Simulation summary

B2 OsTi in No. 221 was studied in PET-OMAD-S (machine-learned potential), where its polycrystalline shear modulus in the Voigt-Reuss-Hill approximation equals 119.2 GPa, its VRH Young's modulus equals 305.8 GPa, its C11 equals 406.5 GPa, its C12 equals 147.6 GPa, its C44 equals 112.9 GPa and its Poisson's ratio (Hill) equals 0.282.
Within Stillinger-Weber (force field), ordered Cd₀.₅Hg₀.₅S₀.₅Se₀.₅ in No. 156 is found to have a polycrystalline shear modulus in the Voigt-Reuss-Hill approximation of 27.85 GPa, a VRH Young's modulus of 72.25 GPa, a C11 of 99.76 GPa, a C12 of 42.67 GPa, a C13 of 36.97 GPa and a C33 of 101.2 GPa.
Within DFT (PBEsol), marcasite-type iron diselenide in No. 58 is found to have a polycrystalline shear modulus in the Voigt-Reuss-Hill approximation of 102.8 GPa, a VRH Young's modulus of 247.3 GPa, a Poisson's ratio (Hill) of 0.203, a longitudinal acoustic velocity (polycrystalline average) of 6.094 km/s and a polycrystalline shear wave velocity of 3.719 km/s.
Within PET-OMAD-S (machine-learned potential), AlZr in No. 123 is found to have a polycrystalline shear modulus in the Voigt-Reuss-Hill approximation of 53.00 GPa, a VRH Young's modulus of 136.1 GPa, a maximum phonon frequency at Γ (simulation cell) of 298.6 cm^-1, a Poisson's ratio (Hill) of 0.284, a longitudinal acoustic velocity (polycrystalline average) of 5.793 km/s and a polycrystalline shear wave velocity of 3.184 km/s.
CTiV in No. 160 was studied in MACE-MPA-0 (machine-learned potential), where its polycrystalline shear modulus in the Voigt-Reuss-Hill approximation equals 33.75 GPa, its VRH Young's modulus equals 95.07 GPa, its C11 equals 305.1 GPa, its C12 equals 122.7 GPa, its C13 equals 112.9 GPa and its C33 equals 259.0 GPa.
half-Heusler NiSbSc in No. 216 was studied in DFT (PBEsol), where its polycrystalline shear modulus in the Voigt-Reuss-Hill approximation equals 72.44 GPa, its VRH Young's modulus equals 179.5 GPa, its C11 equals 216.7 GPa, its C12 equals 63.59 GPa and its C44 equals 69.82 GPa.
zinc-blende aluminium phosphide in No. 216 was studied in PET-OMAD-S (machine-learned potential), where its polycrystalline shear modulus in the Voigt-Reuss-Hill approximation equals 43.01 GPa, its VRH Young's modulus equals 110.0 GPa, its C11 equals 121.4 GPa, its C12 equals 63.67 GPa, its C44 equals 56.18 GPa and its maximum phonon frequency at Γ (simulation cell) equals 431.9 cm^-1.
Within DFT (PBEsol), ordered Ge₀.₇₅Si₀.₂₅ in No. 115 (-1.5% (001) biaxial strain) is found to have a polycrystalline shear modulus in the Voigt-Reuss-Hill approximation of 54.21 GPa, a VRH Young's modulus of 133.1 GPa, a C11 of 166.0 GPa, a C12 of 26.54 GPa and a C13 of 52.33 GPa.
dolomite C₂CaMgO₆ (at a pressure of 8 GPa) was studied in DFT (PBEsol), where its polycrystalline shear modulus in the Voigt-Reuss-Hill approximation equals 51.74 GPa, its VRH Young's modulus equals 137.4 GPa, its C11 equals 262.3 GPa, its C12 equals 106.1 GPa and its C13 equals 96.27 GPa. In the lab, C2CaMgO6 (R-3) at ambient pressure shows a C11 of 206 GPa (Brillouin scattering) and a C12 of 71 GPa (ultrasonic). In the lab, C2CaMgO6 (dolomite, R-3) at ambient pressure shows a shear modulus of 45 GPa (isotropic polycrystalline average), a Young's modulus of 116.6 GPa and a C13 of 57.4 GPa.
Al₃Cu in No. 166 was studied in PET-OMAD-S (machine-learned potential), where its polycrystalline shear modulus in the Voigt-Reuss-Hill approximation equals 25.47 GPa, its VRH Young's modulus equals 69.46 GPa, its C11 equals 115.1 GPa, its C12 equals 50.37 GPa, its C13 equals 78.78 GPa and its C33 equals 136.9 GPa.
Within DFT (PBEsol), zinc-blende HgSe in F-43m is found to have a polycrystalline shear modulus in the Voigt-Reuss-Hill approximation of 14.20 GPa, a VRH Young's modulus of 39.01 GPa, a C11 of 61.24 GPa, a C12 of 46.54 GPa, a C44 of 22.02 GPa and a maximum phonon frequency at Γ (simulation cell) of 166.2 cm^-1. In experiments on HgSe (F-43m), the shear modulus is 14.8 GPa (isotropic average of measured elastic constants), the C11 is 61 GPa (300 K), the C12 is 43.1 GPa (at 300 K, by pulse-echo sound-velocity measurements) and the C44 is 22 GPa (at 300 K, by pulse-echo sound-velocity measurements).
ordered CuIn₀.₅Ga₀.₅O₂ in No. 166 was studied in DFT (PBEsol), where its polycrystalline shear modulus in the Voigt-Reuss-Hill approximation equals 43.33 GPa, its VRH Young's modulus equals 118.2 GPa, its C11 equals 187.3 GPa, its C12 equals 86.59 GPa and its C13 equals 110.9 GPa.
N₃Si₂Zr in No. 164 was studied in PET-OMat-S (machine-learned potential), where its polycrystalline shear modulus in the Voigt-Reuss-Hill approximation equals 137.4 GPa, its VRH Young's modulus equals 341.7 GPa, its C11 equals 440.6 GPa, its C12 equals 161.3 GPa, its C13 equals 84.29 GPa and its C33 equals 459.3 GPa.
MgTiS3 in R-3 was studied in DFT (PBEsol), where its polycrystalline shear modulus in the Voigt-Reuss-Hill approximation equals 34.50 GPa, its VRH Young's modulus equals 90.36 GPa, its C11 equals 130.4 GPa, its C12 equals 56.98 GPa and its C13 equals 53.85 GPa.
Within PET-OMat-S (machine-learned potential), Ag₂Ga₃ in No. 164 is found to have a polycrystalline shear modulus in the Voigt-Reuss-Hill approximation of 8.33 GPa, a VRH Young's modulus of 23.99 GPa, a C11 of 79.97 GPa, a C12 of 58.03 GPa, a C13 of 55.01 GPa and a C33 of 93.65 GPa.
ClO₃Rb in No. 160 (at the lattice parameters of RbO₃Br) was studied in MACE-MPA-0 (machine-learned potential) (remark: doubtful: it relaxed to a cell whose proportions differ from the given one's by over 8%), where its polycrystalline shear modulus in the Voigt-Reuss-Hill approximation equals 6.71 GPa, its VRH Young's modulus equals 17.60 GPa, its C11 equals 28.08 GPa, its C12 equals 8.40 GPa, its C13 equals 13.49 GPa and its C33 equals 15.80 GPa.
Within DFT-LDA, Rb₆Se₂Te in No. 71 is found to have a polycrystalline shear modulus in the Voigt-Reuss-Hill approximation of 6.65 GPa, a VRH Young's modulus of 17.68 GPa, a maximum phonon frequency at Γ (simulation cell) of 109.0 cm^-1, a formation energy referenced to the Fm3̄m phases of Rb₂Se and Rb₂Te of 5.107 meV atom⁻¹, a Poisson's ratio (Hill) of 0.328 and a longitudinal acoustic velocity (polycrystalline average) of 2.715 km/s.
Ga₃GeH₃Si₂Sr₃ in No. 146 was studied in DFT (PBEsol), where its polycrystalline shear modulus in the Voigt-Reuss-Hill approximation equals 44.29 GPa, its VRH Young's modulus equals 104.5 GPa, its maximum phonon frequency at Γ (simulation cell) equals 1124 cm^-1, its formation energy referenced to the P3m1 phases of SrGaGeH and SrGaSiH equals 0.053 meV atom⁻¹, its Poisson's ratio (Hill) equals 0.180 and its longitudinal acoustic velocity (polycrystalline average) equals 4.981 km/s.
Within DFT (PBEsol), layered lithium cobaltate in No. 166 is found to have a polycrystalline shear modulus in the Voigt-Reuss-Hill approximation of 92.11 GPa, a VRH Young's modulus of 232.1 GPa, a C11 of 370.6 GPa, a C12 of 114.4 GPa and a C13 of 76.51 GPa. Experimentally, it has a shear modulus of 80 GPa (pulse-echo ultrasound) and a Young's modulus of 198 GPa (pulse-echo ultrasound).
half-Heusler yttrium platinum bismuth was studied in DFT (PBEsol), where its polycrystalline shear modulus in the Voigt-Reuss-Hill approximation equals 45.55 GPa, its VRH Young's modulus equals 118.5 GPa, its C11 equals 159.5 GPa, its C12 equals 68.77 GPa, its C44 equals 45.67 GPa and its Poisson's ratio (Hill) equals 0.301.
ordered AlSb₀.₅P₀.₅ in No. 156 was studied in PET-OMAD-S (machine-learned potential), where its polycrystalline shear modulus in the Voigt-Reuss-Hill approximation equals 30.41 GPa, its VRH Young's modulus equals 78.54 GPa, its C11 equals 102.5 GPa, its C12 equals 44.76 GPa, its C13 equals 36.17 GPa and its C33 equals 126.3 GPa.
Within PET-OMAD-S (machine-learned potential), cubic Sn₃Y is found to have a polycrystalline shear modulus in the Voigt-Reuss-Hill approximation of 9.10 GPa, a VRH Young's modulus of 25.98 GPa, a C11 of 61.08 GPa, a C12 of 59.87 GPa, a C44 of 27.47 GPa and a Poisson's ratio (Hill) of 0.428.
CdZnTe2 in R3m was studied in PET-OMAD-S (machine-learned potential), where its polycrystalline shear modulus in the Voigt-Reuss-Hill approximation equals 18.14 GPa, its VRH Young's modulus equals 47.59 GPa, its C11 equals 68.46 GPa, its C12 equals 28.61 GPa, its C13 equals 26.31 GPa and its C33 equals 79.73 GPa.
CsLaS₂ in No. 166 was studied in DFT (PBEsol), where its polycrystalline shear modulus in the Voigt-Reuss-Hill approximation equals 21.95 GPa, its VRH Young's modulus equals 55.80 GPa, its C11 equals 74.45 GPa, its C12 equals 24.06 GPa and its C13 equals 25.05 GPa.